Simulation summary

Within B3PW91, Hg₂SSe in P-4m2 is found to have a calculated band gap of 0.4 eV.

Rb₄ZnAs₂ in R-3m was studied in r²SCAN, where its electron effective mass equals 0.26 m_e.

Within HSE06, Cu4Ni2Sn3Sb3 in R32 is found to have an atomic volume of 18 Å3/atom.

Within LDA, InAlSb₂ in R3m (+0.75% isotropic strain within the (0001) plane) is found to have an elastic strain energy of 1.185 meV atom⁻¹ and a half-trace of the in-plane stress tensor (compression negative) of 0.788 GPa.

Measurements on InP (P63mc) find a band gap of 1.42 eV (nanostructure, 300 K, photoluminescence). Within TASK, wurtzite InP in P63mc (-4.5% biaxial strain in the (10-10) plane) is found to have a calculated direct band gap of 1.406 eV.

Y2Ni4Si2AsP in Amm2 was studied in r²SCAN+rVV10 (remark: doubtful: it includes the strain energy of another functional's geometry), where its ΔH_f equals -1.0 eV per atom.

Within HSE06, Au₅Ag in Cmmm (ε_[010] = -1%, uniaxial) is found to have a calculated band gap of 0.0 eV.

Within PBEsol, Zn₄TeSe₃ in P-43m is found to have an electron effective mass of 0.09 m_e.

Within rVV10, SrCdAsI in R-3m is found to have a hole conductivity effective mass (directional harmonic mean) of 0.264 m_e, a G_VRH of 13.72 GPa, a VRH Young's modulus of 35.09 GPa, a stiffness matrix element C11 of 56.78 GPa and a stiffness matrix element C12 of 19.49 GPa.

Within r²SCAN, K3EuBi2S6 in C2/m is found to have an atomic volume of 27 Å3/atom.

Within r²SCAN, SrPbBr₂Cl₂ in P-4m2 (remark: doubtful) is found to have a hole conductivity effective mass (directional harmonic mean) of 1.235 m_e.

Pt₂Au₃ in R-3m (+2% biaxial (0001) strain at constant perpendicular cell length) was studied in r²SCAN, where its wavenumber of the lowest-lying optical phonon at the Brillouin zone centre (negative if imaginary) equals 29.02 cm-1.